Computed values

In the lab, Sn3N4 (Fd-3m) shows an ionisation energy of 5.9 eV (film). Within r²SCAN, the (0001) face of beta-tritin tetranitride (space group P63/m) (8.6 Å film) is found to have an ionization potential (IP) of 5.95 eV. A sheet of ordered W0.5Mo0.5S2 (space group Pmma) (1 layer) was studied in PBE+D3(BJ), where its ionization potential (IP) equals 5.77 eV. In experiments on Co (fcc, Fm-3m), the work function is 5 eV. Within GGA-PBE, the (111) surface of Co (space group Fm-3m) (8.1 Å film) is found to have a work function of 4.96 eV. The neutral Vac(Ta) defect in ordered Ta0.5Nb0.5N (space group Pmm2) (32-atom cell) was studied in revPBE, where its density of electronic states g(E) within roughly 0.4 eV on either side of the Fermi level equals 0.229 states/eV per atom.